Q: What does DFT-r2SCAN give for Ga substituting for Ti in TiO2-II [Pbcn] (25% Ga)?
A: The unit-cell parameter a is 4.510 Å, the unit-cell edge length b is 5.586 Å, the c lattice constant is 4.906 Å, the mean dopant-site bond length (CN = 6) is 1.980 Å and the change in cell volume per atom is 0.753 %.

Q: What does DFT-PBEsol give for TiTaC [R3m]?
A: The unit-cell parameter a is 3.086 Å, the c lattice constant is 14.48 Å, the D_calc is 10.04 g/cm3, the avg. NN distance rNN is 2.119 Å and the smallest interatomic separation is 2.098 Å.

Q: What does DFT-PBEsol give for the point defect W_{In} in corundum-type indium sesquioxide (1 of 12 replaced)?
A: The unit-cell parameter a is 5.550 Å, the mean dopant-site bond length (CN = 6) is 1.975 Å and the change in cell volume per atom is 2.231 %.

Q: What does DFT-r2SCAN give for the point defect Cl_{Te} (site 2 of 2) in tetraindium tritelluride [R-3m] (dopant: Cl, 8.33%)?
A: The unit-cell parameter a is 4.360 Å, the c lattice constant is 39.42 Å, the mean dopant-site bond length (CN = 6) is 3.210 Å and the change in cell volume per atom is 0.655 %.

Task: estimate the DFT-PBE result for ordered Cs0.5Rb0.5Cl [P4/mmm] (at a (001) biaxial strain of +2%).
Answer: unit-cell parameter a 4.185 Å and c lattice constant 8.152 Å

Task: estimate the DFT-PBEsol result for SnGe [F-43m].
Answer: unit-cell parameter a 6.117 Å

Task: estimate the DFT (LDA) result for cubic germanium(II) telluride.
Answer: unit-cell parameter a 5.845 Å and D_calc 6.660 g/cm3
Experiment gives GeTe (Fm-3m) a = 6 Å (cubic rock-salt) and a density of 6.19 g/cm³ (β, cubic).

Q: What does DFT-r2SCAN give for Pb substituting for Al (site 2 of 2) in InGa3Al2N6 [Pm] (1 in 4)?
A: The unit-cell parameter a is 5.656 Å, the unit-cell edge length b is 3.275 Å, the c lattice constant is 8.030 Å, the mean dopant-site bond length (CN = 4) is 2.228 Å and the change in cell volume per atom is 5.677 %.

Q: What does DFT (LDA) give for LiZn [Fd-3m]?
A: The unit-cell parameter a is 5.946 Å, the D_calc is 4.571 g/cm3, the avg. NN distance rNN is 2.575 Å and the smallest interatomic separation is 2.575 Å.
As measured, it has a = 6.221 Å.

Q: What does DFT-PBEsol give for the point defect Fe_{In} in indium monoarsenide [R-3m] (1-in-16 doping, with +0.8% equibiaxial strain parallel to (111))?
A: The unit-cell parameter a is 4.030 Å, the c lattice constant is 9.624 Å, the mean dopant-site bond length (CN = 6) is 2.355 Å and the change in cell volume per atom is -0.638 %.

Q: What does DFT-PBE give for Se substituting for N (next to 3 Sc and 3 Y) in YScAlN3 [P3m1] (16.7% Se)?
A: The unit-cell parameter a is 3.268 Å, the c lattice constant is 8.299 Å, the mean dopant-site bond length (CN = 6) is 2.768 Å and the change in cell volume per atom is 10.72 %.

Q: What does DFT-PBEsol give for the point defect Sb_{Ge} in Sn2GeSiO8 [P2] (1 of 4 replaced)?
A: The unit-cell parameter a is 4.556 Å, the unit-cell edge length b is 5.509 Å, the c lattice constant is 4.971 Å, the mean dopant-site bond length (CN = 6) is 1.991 Å and the change in cell volume per atom is 2.830 %.

Q: What does DFT-PBEsol give for ordered Si0.5Ge0.5 [P21]?
A: The unit-cell parameter a is 3.921 Å, the unit-cell edge length b is 12.89 Å, the c lattice constant is 5.818 Å, the D_calc is 3.625 g/cm3, the avg. NN distance rNN is 2.381 Å and the mean separation ⟨d⟩ between germanium and its 4 closest neighbors is 2.433 Å.

Task: estimate the DFT-PBEsol result for In3AlO6 [R3].
Answer: unit-cell parameter a 5.325 Å and c lattice constant 14.04 Å

Q: What does DFT-PBE give for titanium orthosilicate [I-4]?
A: The unit-cell parameter a is 5.620 Å and the c lattice constant is 7.949 Å.

Task: estimate the DFT-PBEsol result for Pd substituting for Rh in Li4RhH4 [I4/m] (1 in 4).
Answer: unit-cell parameter a 6.222 Å, c lattice constant 4.033 Å, mean dopant-site bond length (CN = 4) 1.798 Å and change in cell volume per atom 0.267 %

Q: What does DFT-r2SCAN give for TiGeO4 [Cmmm]?
A: The unit-cell parameter a is 6.388 Å, the unit-cell edge length b is 6.425 Å, the c lattice constant is 2.902 Å, the D_calc is 5.144 g/cm3, the avg. NN distance rNN is 1.909 Å and the smallest interatomic separation is 1.897 Å.

Task: estimate the DFT-PBE result for ordered Mg0.5Zn0.5O [C2/m].
Answer: unit-cell parameter a 13.22 Å, unit-cell edge length b 3.043 Å and c lattice constant 6.065 Å

Task: estimate the rev-vdW-DF2 result for GeSb2SeTe3 [R3m].
Answer: unit-cell parameter a 4.225 Å, c lattice constant 40.41 Å, D_calc 6.204 g/cm3, avg. NN distance rNN 2.936 Å and average layer spacing d_avg 13.47 Å

Task: estimate the DFT-PBEsol result for cadmium tin diarsenide [R-3m].
Answer: unit-cell parameter a 3.973 Å, c lattice constant 19.61 Å, D_calc 7.081 g/cm3, avg. NN distance rNN 2.816 Å and smallest interatomic separation 2.816 Å
In the lab, CdSnAs2 (chalcopyrite, I-42d) shows a density of 5.72 g/cm³.

Task: estimate the PBE+D3(BJ) result for the point defect P_{S} (site 4 of 4) in MoReS2Se2 [P1] (1 of 8 replaced).
Answer: unit-cell parameter a 3.180 Å, unit-cell edge length b 5.516 Å, c lattice constant 12.80 Å, mean dopant-site bond length (CN = 3) 2.438 Å and change in cell volume per atom -0.448 %

Task: estimate the DFT-PBEsol result for LiVF3 [R3c].
Answer: unit-cell parameter a 5.143 Å, c lattice constant 14.01 Å, D_calc 3.567 g/cm3, avg. NN distance rNN 1.939 Å and mean separation ⟨d⟩ between vanadium and its 6 closest neighbors 2.061 Å

Q: What does DFT-PBE give for the point defect Bi_{Cd} in CdSnS3 [R-3] (1 of 6 replaced)?
A: The unit-cell parameter a is 6.676 Å, the c lattice constant is 18.25 Å, the mean dopant-site bond length (CN = 3) is 2.784 Å and the change in cell volume per atom is 2.670 %.

Task: estimate the DFT-r2SCAN result for the point defect Mg_{Zn} in zinc tin trioxide [R32] (1 of 8 replaced).
Answer: unit-cell parameter a 5.270 Å, c lattice constant 14.23 Å, mean dopant-site bond length (CN = 6) 2.115 Å and change in cell volume per atom -0.160 %

Task: estimate the DFT-PBE result for the point defect P_{Se} (next to 4 Cd) in MgCd2Se3 [P3m1] (1 of 12 replaced).
Answer: unit-cell parameter a 4.304 Å, c lattice constant 10.66 Å, mean dopant-site bond length (CN = 4) 2.543 Å and change in cell volume per atom -1.147 %

Task: estimate the DFT-PBEsol result for the point defect Sb_{Si} (next to 3 Ge and 1 Si) in ordered Ge0.7Si0.3 [Cm] (1 of 9 replaced).
Answer: unit-cell parameter a 6.875 Å, unit-cell edge length b 20.00 Å, c lattice constant 3.989 Å, mean dopant-site bond length (CN = 4) 2.630 Å and change in cell volume per atom 2.681 %

Q: What does DFT-r2SCAN give for chalcopyrite magnesium silicon arsenide [I-42d]?
A: The unit-cell parameter a is 5.914 Å and the c lattice constant is 10.69 Å.
In experiments on it, a = 5.908, c = 10.6 Å.

Task: estimate the PBE+D3(BJ) result for the point defect Sb_{S} in SnPtSSe3 [P3m1] (1 of 4 replaced).
Answer: unit-cell parameter a 3.816 Å, c lattice constant 10.46 Å, mean dopant-site bond length (CN = 3) 2.866 Å and change in cell volume per atom 0.499 %

Q: What does PBE+D3(BJ) give for the point defect N_{S} in ordered GaSe0.75S0.25 [P3m1] (1 of 4 replaced)?
A: The unit-cell parameter a is 3.711 Å, the c lattice constant is 15.37 Å, the mean dopant-site bond length (CN = 3) is 1.962 Å and the change in cell volume per atom is -3.204 %.

Task: estimate the DFT-r2SCAN result for YTh3 [Pm-3m].
Answer: unit-cell parameter a 5.058 Å, D_calc 10.07 g/cm3, avg. NN distance rNN 3.577 Å and smallest interatomic separation 3.577 Å

Task: estimate the PBE+D3(BJ) result for BiSb3Se3Te3 [Cm].
Answer: unit-cell parameter a 7.243 Å, unit-cell edge length b 4.181 Å and c lattice constant 19.44 Å

Task: estimate the DFT-PBEsol result for the point defect Fe_{Zn} in MgCdZnO3 [Cm] (1 of 6 replaced).
Answer: unit-cell parameter a 11.12 Å, unit-cell edge length b 3.325 Å, c lattice constant 4.724 Å, mean dopant-site bond length (CN = 4) 1.917 Å and change in cell volume per atom 0.323 %